{"compound": "Al5As5Ga2P2", "space_group": "R3m, #160", "method": "PBE+D3", "volume [Å³/atom]": 22.5}
{"compound": "GeSiO4", "space_group": "Cmmm", "system": "-0.75% uniaxial strain along [100]", "method": "rigid-ion Morse (force field)", "energy relative to the unstrained cell [meV/atom]": 0.549, "uniaxial stress, positive in tension [GPa]": -2.682}
{"compound": "HfO6Ti2", "space_group": "C2, #5", "method": "DFT (PBE)", "formation energy [eV/atom]": -3.12}
{"compound": "F4K2OSe", "space_group": "Cmcm, #63", "method": "r2SCAN meta-GGA", "density [g/cm³]": 3.204, "mean distance to the nearest neighbour [Å]": 2.080, "lattice constant a [Å]": 6.033, "lattice constant b [Å]": 13.20, "lattice constant c [Å]": 6.487, "mean distance from the Se site to its first shell of neighbours [Å]": 1.616}
{"compound": "LiNa3S4", "space_group": "P3m1, #156", "system": "(0001) in-plane biaxial strain of -2%", "method": "DFT-LDA", "volume [Å³/atom]": 18.6}
{"compound": "gallium bismide", "space_group": "P63/mmc, #194", "method": "DFT (PBEsol)", "density of states within about 0.2 eV of the Fermi level [states/eV per atom]": 0.527, "energy relative to the CsCl type structure [meV/atom]": 10.85}
{"compound": "zinc silicon nitride", "space_group": "P3m1, #156", "method": "DFT (PBEsol)", "mean electron effective mass [m_e]": 0.23}
{"compound": "AlGaNP", "space_group": "P3m1, #156", "system": "(0001) in-plane biaxial strain of -0.8%", "method": "SevenNet-l3i5 (machine-learned potential)", "remark": "without LO-TO splitting", "highest zone-center phonon frequency [cm-1]": 624}
{"compound": "AlGaInN3", "space_group": "Cm, #8", "system": "(001) in-plane biaxial strain of -0.5%", "method": "DFT (PBEsol)", "lattice constant a [Å]": 12.00, "lattice constant b [Å]": 3.244, "lattice constant c [Å]": 7.801, "density [g/cm³]": 5.732, "mean distance to the nearest neighbour [Å]": 1.946, "shortest distance from Ga to its first shell of neighbours [Å]": 1.901}
{"compound": "AlN3ScY", "space_group": "P3m1, #156", "method": "DFT-LDA", "volume [Å³/atom]": 11.0}
{"compound": "Ge3Si5", "space_group": "Cm", "method": "HSE06 hybrid DFT", "computed smallest direct gap [eV]": 1.358}
{"compound": "lonsdaleite elemental silicon", "measured": "Si (Fd-3m): volume 20.02 Å³/atom (300 K, diffraction)", "method": "modified Tersoff (force field)", "volume [Å³/atom]": 20.0}